Simulation summary

HSE06@PBE predicts that AsSbSeTe$_2$ in R3m, No. 160 (remark: doubtful: the step to a band edge, which was taken from another method's bands, may not hold here) has a theoretical direct gap E$_g$,dir of 0.259 eV. DFT-LDA gives an isolated sheet of indium sulphide (in the unit cell of Sb$_2$S$_3$) a theoretical direct gap E$_g$,dir of 1.586 eV. revPBE predicts that ordered Ga0.25In0.25Al0.5N in P4/mmm (at 2 GPa) has a theoretical direct gap E$_g$,dir of 2.504 eV. HSE06@PBE predicts that Li$_2$TaNbO$_6$ in R3, No. 146 (biaxial ε$_∥$ = +1%, (0001) plane) has a theoretical direct gap E$_g$,dir of 5.447 eV. HSEsol gives wurtzite beryllium telluride (+1.5% equibiaxial strain in (0001), other strain components zero) a theoretical direct gap E$_g$,dir of 3.275 eV. Experimentally, unstrained BeTe (F-43m) has a smallest direct gap of 4.1 eV (298 K). HSE06 hybrid DFT predicts that an isolated sheet of gold monoiodide has a theoretical direct gap E$_g$,dir of 3.322 eV. DFT (PBE) predicts that a sheet of Hf2S3Se has a theoretical direct gap E$_g$,dir of 1.012 eV. DFT (PBE) predicts that Sr$_3$Zr$_2$SnO$_9$ in P4/mmm, No. 123 (at a pressure of 4 GPa) has a theoretical direct gap E$_g$,dir of 3.296 eV. DFT-LDA predicts that W2SeTe3 in P3m1 has a theoretical direct gap E$_g$,dir of 0.854 eV. PBE0 gives luzonite-type In3GaAs4 in P-43m a theoretical direct gap E$_g$,dir of 1.336 eV. Measurements on In0.75Ga0.25As (alloy, F-43m) find a band gap of 0.57 eV (12 K, band-to-band photoluminescence peak). DFT-LDA predicts that wurtzite GaAs in P63mc has a theoretical direct gap E$_g$,dir of 0.496 eV. As measured, GaAs (zincblende, F-43m) has a band gap of 1.42 eV (300 K, spectroscopic ellipsometry). HSE03 predicts that GaB3N2As2 in Pmm2 has a theoretical direct gap E$_g$,dir of 1.716 eV.